## sinoite (disilicon dinitride oxide)
r2SCAN meta-GGA results
crystallographic density Dx: 2.802 g cm⁻³
average nearest-neighbor distance: 1.663 Å
a-axis length: 8.888 Å
lattice parameter b: 5.502 Å
c-axis lattice parameter: 4.856 Å
average bond length from Si to its 4 closest atoms: 1.699 Å
measured: density 2.84 g/cm³ (sinoite, calculated from X-ray cell), a = 8.872, b = 5.492, c = 4.849 Å (diffraction, on the paper's own axes)

## GdO in F-43m, (110) surface, 5.7 Å film
GGA-PBE results
remark: not the ground state
average nearest-neighbor distance: 2.207 Å
slab thickness d between the centres of the outermost atoms: 3.513 Å
closest atom–atom distance: 2.180 Å